According to r2SCANh, tetragonal K₄TiMn₂As₄ (I4̄2m, #121) has a volume of 27.6 Å³/atom. According to r2SCAN+U, WMnTbO<sub>6</sub> (P2<sub>1</sub>, no. 4) has a volume of 12.3 Å³/atom. At the r²SCAN level, MnNa<sub>2</sub>H<sub>2</sub>O (Cc, no. 9) shows a volume of 12.3 Å³/atom. At the GGA-PBE level, Al<sub>2</sub>SmCeO<sub>6</sub> (Pmc2<sub>1</sub>, no. 26) shows a volume of 10.9 Å³/atom. At the GGA-PBEsol level, SnAcN (C2/m, no. 12) shows a volume of 24.0 Å³/atom. At the r2SCAN+rVV10 level, BaThZn4Si4 (P4/mmm) shows a volume of 19.9 Å³/atom. According to r2SCAN+rVV10, SnCsBrCl<sub>2</sub> (P4/mbm, no. 127) has a volume of 34.5 Å³/atom. At the HSE level, Ba<sub>2</sub>Fe<sub>5</sub>O<sub>11</sub>B (P3, no. 143) shows a volume of 13.1 Å³/atom. According to r2SCAN+rVV10, LaNaSe<sub>2</sub> (R-3m, no. 166) has a volume of 28.0 Å³/atom. According to r²SCAN, CsRb2LaF6 (R3) has a volume of 23.5 Å³/atom. At the r2SCAN+D4 level, SiOCl<sub>2</sub> (P-1, no. 2) shows a volume of 22.9 Å³/atom. At the r2SCAN+rVV10 level, Hg<sub>3</sub>O<sub>2</sub>Cl<sub>2</sub> (P-1, no. 2) shows a volume of 20.7 Å³/atom. Measurements on Hg3O2Cl2 (P21/c) find a volume of 19.73 Å³/atom (diffraction).